Calculated properties

PET-MAD-S 1.6+D3(BJ) (machine-learned potential) gives O3-NaCoO2 (R-3m) (-1% biaxial strain in the (0001) plane) an average κL at 300 K of 47.75 W/(m K), a basal-plane (⊥ c) lattice thermal conductivity at T = 300 K of 63.05 W/(m K), a lattice thermal conductivity κL along c at 300 K of 17.14 W/(m K) and an average lattice thermal conductivity of the isotopically pure crystal at 300 K of 47.78 W/(m K). As measured, unstrained NaCoO2 (R-3m) has a thermal conductivity of 37 W/(m K) (in the basal plane, 300 K).

GGA-PBEsol gives Ruddlesden-Popper Ba2SnO4 (I4/mmm) an average κL at 300 K of 4.420 W/(m K), a basal-plane (⊥ c) lattice thermal conductivity at T = 300 K of 4.720 W/(m K), a lattice thermal conductivity κL along c at 300 K of 3.821 W/(m K) and an average lattice thermal conductivity of the isotopically pure crystal at 300 K of 4.438 W/(m K).

PET-MAD-S 1.6 (machine-learned potential) gives NaTlS2 (#160) an average κL at 300 K of 1.472 W/(m K), a basal-plane (⊥ c) lattice thermal conductivity at T = 300 K of 1.618 W/(m K), a lattice thermal conductivity κL along c at 300 K of 1.181 W/(m K) and an average lattice thermal conductivity of the isotopically pure crystal at 300 K of 1.473 W/(m K).

PET-OMat-S (machine-learned potential) predicts that germanium carbide (#166) (biaxially strained by -1% in the (0001) plane) has an average κL at 300 K of 157.2 W/(m K), a basal-plane (⊥ c) lattice thermal conductivity at T = 300 K of 174.1 W/(m K), a lattice thermal conductivity κL along c at 300 K of 123.3 W/(m K) and an average lattice thermal conductivity of the isotopically pure crystal at 300 K of 254.5 W/(m K).

PET-MAD-S 1.6+D3(BJ) (machine-learned potential) gives Ba6ZrO8 (#225) an average κL at 300 K of 1.683 W/(m K) and an average lattice thermal conductivity of the isotopically pure crystal at 300 K of 1.685 W/(m K).

PET-MAD-S 1.6 (machine-learned potential) gives aluminum oxide (#194) an average κL at 300 K of 13.33 W/(m K), a basal-plane (⊥ c) lattice thermal conductivity at T = 300 K of 12.98 W/(m K), a lattice thermal conductivity κL along c at 300 K of 14.04 W/(m K) and an average lattice thermal conductivity of the isotopically pure crystal at 300 K of 13.34 W/(m K). In the lab, Al2O3 (corundum, R-3c) shows a thermal conductivity of 0.3 W/(cm K) (in the basal plane, 298 K) and a thermal conductivity of 0.33 W/(cm K) (along c, 298 K). In the lab, Al2O3 (α, R-3c) shows a thermal conductivity of 30 W/(m K) (298 K).

r2SCAN meta-GGA gives ordered Cd0.75Hg0.25S0.75Se0.25 (#156) (remark: doubtful) an average κL at 300 K of 2.332 W/(m K), a lattice thermal conductivity κL along c at 300 K of 1.449 W/(m K) and an average lattice thermal conductivity of the isotopically pure crystal at 300 K of 2.369 W/(m K).

PET-OMat-S (machine-learned potential) gives InGa3P3As (P3m1) an average κL at 300 K of 29.85 W/(m K), a basal-plane (⊥ c) lattice thermal conductivity at T = 300 K of 32.34 W/(m K), a lattice thermal conductivity κL along c at 300 K of 24.86 W/(m K) and an average lattice thermal conductivity of the isotopically pure crystal at 300 K of 30.47 W/(m K).

r2SCAN meta-GGA predicts that NaMgSb (#129) has an average κL at 300 K of 2.372 W/(m K), a basal-plane (⊥ c) lattice thermal conductivity at T = 300 K of 2.848 W/(m K), a lattice thermal conductivity κL along c at 300 K of 1.420 W/(m K) and an average lattice thermal conductivity of the isotopically pure crystal at 300 K of 2.436 W/(m K).

PET-MAD-S 1.6 (machine-learned potential) gives HfO2 (Pca21) (-3% uniaxial strain along [001]) an average κL at 300 K of 12.74 W/(m K) and an average lattice thermal conductivity of the isotopically pure crystal at 300 K of 12.79 W/(m K). In experiments on unstrained HfO2 (phase not stated), the thermal conductivity is 1.67 W/(m K) (311 K).

PET-OMat-S (machine-learned potential) predicts that wurtzite ZnS (P63mc) (+6.75% shear strain between [0001] and [11-20]) has an average κL at 300 K of 28.09 W/(m K), a basal-plane (⊥ c) lattice thermal conductivity at T = 300 K of 28.41 W/(m K), a lattice thermal conductivity κL along c at 300 K of 27.44 W/(m K) and an average lattice thermal conductivity of the isotopically pure crystal at 300 K of 30.20 W/(m K). Experimentally, unstrained ZnS (phase not stated) has a thermal conductivity of 0.27 W/(cm K) (300 K, pulse method) and a thermal conductivity of 27 W/(m K) (grade ZnS(m)). Experimentally, unstrained ZnS (wurtzite, P63mc) has a thermal conductivity of 27 W/(m K) (in the basal plane).

r2SCAN meta-GGA predicts that t-lanthanum vanadate has an average κL at 300 K of 8.083 W/(m K), a basal-plane (⊥ c) lattice thermal conductivity at T = 300 K of 7.227 W/(m K), a lattice thermal conductivity κL along c at 300 K of 9.796 W/(m K) and an average lattice thermal conductivity of the isotopically pure crystal at 300 K of 8.090 W/(m K).

r2SCAN meta-GGA predicts that cubic cadmium telluride has an average κL at 300 K of 6.376 W/(m K) and an average lattice thermal conductivity of the isotopically pure crystal at 300 K of 6.512 W/(m K). In experiments on CdTe (F-43m), the thermal conductivity is 5.85 W/(m K) (sphalerite, 300 K).

PET-MAD-S 1.6 (machine-learned potential) predicts that Ca2CdO3 (#164) has an average κL at 300 K of 7.066 W/(m K), a basal-plane (⊥ c) lattice thermal conductivity at T = 300 K of 7.971 W/(m K), a lattice thermal conductivity κL along c at 300 K of 5.254 W/(m K) and an average lattice thermal conductivity of the isotopically pure crystal at 300 K of 7.175 W/(m K).

r2SCAN meta-GGA predicts that AuCuF6 (R-3) (remark: doubtful) has an average κL at 300 K of 3.388 W/(m K), a basal-plane (⊥ c) lattice thermal conductivity at T = 300 K of 3.002 W/(m K), a lattice thermal conductivity κL along c at 300 K of 4.162 W/(m K) and an average lattice thermal conductivity of the isotopically pure crystal at 300 K of 3.389 W/(m K).

PET-OMat-S (machine-learned potential) gives B2NP (#115) (biaxially strained by +2% in the (001) plane) an average κL at 300 K of 45.71 W/(m K), a basal-plane (⊥ c) lattice thermal conductivity at T = 300 K of 48.29 W/(m K), a lattice thermal conductivity κL along c at 300 K of 40.55 W/(m K) and an average lattice thermal conductivity of the isotopically pure crystal at 300 K of 47.35 W/(m K).